Calculated properties

formula; symmetry; system; method; remark; result; measured
CdZn2SSe2; P3m1; -; HSE06@PBE; -; calculated smallest valence-to-conduction band gap at the same k-point 2.219 eV; -
NbCd; Pmma; +1% biaxial strain in the (001) plane, other dimensions held; optB88-vdW; -; calculated band gap 0.00 eV; -
lutetium pyrosilicate (Lu2Si2O7); C2/m; -; PBE+D3(BJ); -; calculated smallest valence-to-conduction band gap at the same k-point 4.793 eV; optical gap = 7.15 eV (10 K, exciton peak in synchrotron VUV luminescence excitation)
InGaSeTe; Ima2; +1.5% biaxial strain in the (001) plane; r2SCAN; -; "E_strain 2.031 meV per atom; mean biaxial stress (tension positive) 0.778 GPa"; -
YGa2Al3N6; P3m1; +2% (11-20) biaxial strain; GLLB-SC; doubtful; m_h* (harmonic average over directions) 0.638 m_0; -
HfVO4; P21; non-spin-polarized; PBE; -; volume 10.4 A^3/atom; -
SrFeCO2; P4/mmm; +2.4% biaxial strain in the (100) plane; r2SCAN; -; "density of states N(E) averaged over approximately E_F ± 0.2 eV 0.243 states/eV per atom; near-E_F spin polarization 6.33 %; highest spin magnetic moment among all atomic sites 2.915 μ_B"; -
spinel tricobalt tetrasulfide; -; +0.75% (110) biaxial strain; PBE; -; volume 14.4 A^3/atom; unstrained Co3S4 (Fd-3m): volume = 14.91 Å³/atom (diffraction)
barium oxide (BaO); P4/nmm; at the lattice parameters of PbO; PBE+D3(BJ); -; "average distance from each atom to its closest neighbor 2.393 Å; mean bond length between the Ba site and its 4 nearest neighbours 2.393 Å"; -
zinc-blende ZnSe; -; -2% (001) biaxial strain; HSE06@PBE; -; calculated smallest valence-to-conduction band gap at the same k-point 2.383 eV; ZnSe (F-43m): band gap = 2.7 eV (p-type)
NaCl-type silver chloride; -; relaxed from the rocksalt structure; GW (G0W0 from PBE); -; calculated band gap 2.27 eV; band gap = 3.2 eV (indirect)
CoPd3Ge2Si2; Pm; -; PBEsol; -; density of states N(E) averaged over approximately E_F ± 0.2 eV 0.297 states/eV per atom; -
WNbS2Se2; P3m1; -3% (0001) biaxial strain; PBE+D3(BJ); -; lattice strain perpendicular to the (0001) planes 1.125 %; -
Au10CdSn; C2; -; SevenNet-l3i5 (machine-learned potential); -; "G_H 9.82 GPa; VRH Young's modulus 28.61 GPa"; -
CaCoCO2; P4/mmm; -; CHGNet 0.3.0 (machine-learned potential); -; incompressibility 145 GPa; -
CdI2-type rhodium ditelluride; -; -; vdW-DF; doubtful: it relaxed to a cell whose proportions differ from the given one's by over 8%; calculated band gap 0.00 eV; RhTe2 (Pa-3): band gap = 0 eV (a metal, no gap)
Ba5P4; Pnma; -; PBEsol; -; m_h* (harmonic average over directions) 0.654 m_0; -
Li4Fe4As3Bi; P4mm; ferromagnetic; PBEsol; -; "density of states N(E) averaged over approximately E_F ± 0.4 eV 0.672 states/eV per atom; near-E_F spin polarization -28.32 %; highest spin magnetic moment among all atomic sites 0.398 μ_B"; -
zinc-blende aluminum phosphide; F-43m; -0.8% (111) biaxial strain; GW (G0W0 from PBE); -; calculated smallest valence-to-conduction band gap at the same k-point 4.007 eV; unstrained AlP (F-43m): smallest direct gap = 3.6 eV (298 K, at zone centre)
Sn2GeSi3N8; Pm; -; SevenNet-l3i5 (machine-learned potential); without LO-TO splitting; highest Γ-point phonon frequency 955 cm-1; -
ZrTa3Si4; Pmm2; -; PET-OMat-S (machine-learned potential); -; volume 16.7 A^3/atom; -
ferrous chloride (FeCl2); C2/m; +3% (001) biaxial strain; rSCAN; "not the ground state; doubtful: the cells may be in different spin or electronic states, so their differences needn't come from the stated change"; "density of states N(E) averaged over approximately E_F ± 0.4 eV 0.785 states/eV per atom; highest spin magnetic moment among all atomic sites 3.600 μ_B"; unstrained FeCl2 (hexagonal, R-3m): ordered moment = 4.4 μB (for Fe, neutron diffraction)
LaSbFe2O6; R3; -; PET-OMat-S (machine-learned potential); -; lowest q = 0 optical phonon frequency ν_opt (minus sign if imaginary) 63.10 cm-1; -
CsKMgSe2; P-4m2; -; LDA; -; volume 32.1 A^3/atom; -
Zn2MnAs2O9; I4cm; -; PBE+U; -; volume 14.9 A^3/atom; -
Ge2GaSbTe5; Cm; -; rSCAN; doubtful: the gap is so narrow that the bands may be inverted; m_e* 0.15 m_0; -
MoP; P-6m2; -3% biaxial strain in the (10-10) plane; vdW-DF-cx; -; lowest q = 0 optical phonon frequency ν_opt (minus sign if imaginary) 435.0 cm-1; -
spinel Y2CaS4; -; -; LAK; -; calculated band gap 3.16 eV; -
Zn2SSe; P3m1; +2% biaxial strain in the (0001) plane; HSE06; -; calculated band gap 2.39 eV; -
RbAlPBr; Cc; +0.5% (100) biaxial strain; vdW-DF-C09; -; volume 29.9 A^3/atom; -
Au3Ag3In2Sn; P3m1; -; SevenNet-0 (machine-learned potential); -; volume 23.7 A^3/atom; -
WTiO4; Cmmm; -; PBE; -; volume 11.1 A^3/atom; -